## As2Mn2Tl (space group I4/mmm)
DFT (r2SCAN) results
site magnetic moment (max.): 3.80 Bohr magnetons
spontaneous magnetization: 0.00 T
absolute DOS spin polarization at E_F: 0.0 %
ferromagnetic stabilization energy relative to the lowest competing magnetic order: -211.1 meV per magnetic atom

## β-Cu2HgI4 (space group I-42m)
hybrid DFT (HSE06) results
theoretical E_g: 1.78 eV
measured: Cu2HgI4 (I-42m): band gap = 1.96 eV (film, optical measurement)

## EuGa2H8 (space group P-1)
DFT (r2SCAN) results
site magnetic moment (max.): 6.73 Bohr magnetons
spontaneous magnetization: 0.66 T
ferromagnetic stabilization energy relative to the lowest competing magnetic order: 2 meV per magnetic atom

## F3LiV (space group R-3c)
DFT (PBE) results
formation energy from the elements: -2.63 eV per atom

## CeN3Th (space group P21/c)
DFT (PBEsol) results
net magnetization: 0.00 μ_B/atom

## C2Cl3O4Y (space group C2/m)
r²SCAN+rVV10 results
theoretical E_g: 5.19 eV

## filled skutterudite Fe4LaSb12
DFT (r2SCAN) results
site magnetic moment (max.): 1.13 Bohr magnetons
spontaneous magnetization: 0.00 T
absolute DOS spin polarization at E_F: 0.0 %
ferromagnetic stabilization energy relative to the lowest competing magnetic order: -16 meV per magnetic atom

## CrFe2GaGe2 (space group Cmmm)
DFT (r2SCAN) results
formation energy from the elements: 0.00 eV per atom

## Br2Ca3F4 (space group I4/mmm)
hybrid DFT (HSE06) results
volume: 19.3 Å3/atom

## BBe2F2KO3 (space group R32)
r²SCAN+rVV10 results
volume: 11.2 Å3/atom
measured: volume = 11.78 Å³/atom (diffraction)

## SmAgSb2 (space group P4/nmm)
the free ion's multiplets results
300 K effective moment of the f-block ion in the free-ion limit: 1.6 Bohr magnetons

## Rh3Sn (space group Pmmn)
DFT (PBE) results
net magnetization: 0.00 μ_B/atom

## Cs12S5F2 (space group C2/m)
DFT (PBE) results
net magnetization: 0.00 μ_B/atom

## O3ScY (space group Pnma)
DFT (PBE) results
ρ: 4.84 g/cc
energy of cohesion: 7.07 eV per atom
measured: density = 4.931 g/cm³ (perovskite, from unit-cell volume)

## Ag2CO3 (space group P21/m)
PBE+D3 results
ρ: 6.02 g/cc
measured: density = 6077 kg/m³ (298 K)

## BaP2Ru2 (space group I4/mmm)
DFT (r2SCAN) results
volume: 19.9 Å3/atom

## CoU (space group Pmma)
DFT (r2SCAN) results
bulk modulus K: 123 GPa

## Lu4O4SeTe (space group P-3m1)
hybrid DFT (HSE06) results
theoretical E_g: 1.14 eV

## N5Ti4 (space group I4/m)
a learned potential, harmonic, on a structure that the potential relaxed and DFT didn't results
lowest Γ-point optical phonon frequency from a machine-learned potential (negative if imaginary): 131 cm^-1
highest Γ-point phonon frequency without LO-TO splitting (machine-learning potential): 643 cm^-1
MLIP-predicted frequency of the softest cell-doubling mode (negative for an unstable mode): 102 cm^-1
frequency of the most unstable phonon mode with a machine-learned interatomic potential (negative, or 0 if all modes are stable): 0 cm^-1
highest phonon wavenumber calculated with a machine-learning force field: 720 cm^-1
MLIP-predicted mean phonon wavenumber: 414 cm^-1

## Cu6NbSe8V (space group P-42m)
DFT (r2SCAN) results
net magnetization: 0.00 μ_B/atom

## orthorhombic Ca2Si (space group Pnma)
r²SCAN+rVV10 results
ρ: 2.20 g/cc
signed distance to the hull of all other phases (positive above): -44 meV per atom
energy of cohesion: 3.64 eV per atom
measured: density = 2.17 g/cm³ (PbCl2 type)

## FeIr3 (space group Pm-3m)
DFT (r2SCAN) results
signed distance to the hull of all other phases (positive above): 31 meV per atom
density of states at the Fermi energy: 0.93 per eV per atom

## AgBaCl6Cs2 (space group Fm-3m)
DFT (r2SCAN) results
ρ: 3.48 g/cc
signed distance to the hull of all other phases (positive above): 100 meV per atom
energy of cohesion: 3.31 eV per atom

## OsRuTe4 (space group P2/m)
DFT (r2SCAN) results
exothermicity of the O2 uptake reaction: 3.06 eV per molecule
O2 uptake by weight in the first reaction step: 12.0 %

## N2TiV (space group F-43m), nonmagnetic calculation
DFT (r2SCAN) results
ρ: 5.81 g/cc
energy of cohesion: 6.30 eV per atom
density of states at the Fermi energy: 0.473 per eV per atom

## Co5CrNaS7 (space group P3m1)
DFT (r2SCAN) results
formation energy from the elements: -0.70 eV per atom

## half-Heusler AsHfRh
DFT (r2SCAN) results
volume: 18.4 Å3/atom

## Co3FeH (space group Pm-3m)
DFT (r2SCAN) results
volume: 9.2 Å3/atom

## BaMn4P2Si (space group P4/mmm)
DFT (r2SCAN) results
formation energy from the elements: -0.70 eV per atom

## delafossite AgFeO2 (space group R-3m)
r²SCAN+U results
formation energy from the elements: -1.17 eV per atom

## GdIr4Zn (space group P-6m2)
DFT (r2SCAN) results
bulk modulus K: 223 GPa

## Cs2F6Zr (space group Fm-3m)
hybrid DFT (HSE06) results
theoretical minimum direct band gap: 9.28 eV
ρ: 3.74 g/cc
signed distance to the hull of all other phases (positive above): 23 meV per atom